compound & symmetry & case & theory & remark & theoretical band gap [eV] & experimental value \\
\hline
BCHf2NZr & Pm, No. 6 & superlattice with 1/1 periodicity & DFT-PBE & - & 0.0 & - \\
CNi & Cmcm, No. 63 & - & rSCAN & - & 0.0 & - \\
Al3As2Ga3P2Sb2 & Pm, No. 6 & superlattice with 1/1 periodicity & DFT-PBEsol & - & 0.6 & - \\
GeSSe & - & ultrathin sheet, bilayer, one layer rotated by 180°, Se directly above S & HSE03 & doubtful: the step to a band edge, which was taken from another method's bands, may not hold here & 0.2 & - \\
MoTe2 & - & ultrathin sheet, two monolayers in the same orientation, tellurium above tellurium & DFT-PBEsol & - & 1.2 & - \\
InSScTe2 & - & ultrathin sheet, 180°-twisted bilayer with S directly above non-interfacial Te & HSEsol & - & 0.7 & - \\
Bi2PbTe4 & - & ultrathin sheet, 2L, θ = 180°, Te aligned over a deeper Te atom & DFT (LDA) & - & 0.6 & - \\
vacancy-ordered double perovskite Rb2SnCl6 & Fm-3m & - & DFT-PBE & - & 2.5 & optical gap 4.42 eV (powder, diffuse reflectance) \\
Al2AsGa2P2Sb & Cm, No. 8 & superlattice with 2/2 periodicity & HSE06@PBE & - & 1.2 & - \\
hexagonal La2O3 & P-3m1 & - & HSE06@PBE & - & 5.7 & band gap 6.0 eV (indirect, approximate) \\
SnBiSbTe4 & - & sheet, two layers, parallel, Te over Te & PW91 & - & 0.7 & - \\
InS & - & ultrathin sheet, bilayer, 0° twist, S atop In & r2SCAN+rVV10 & - & 1.8 & - \\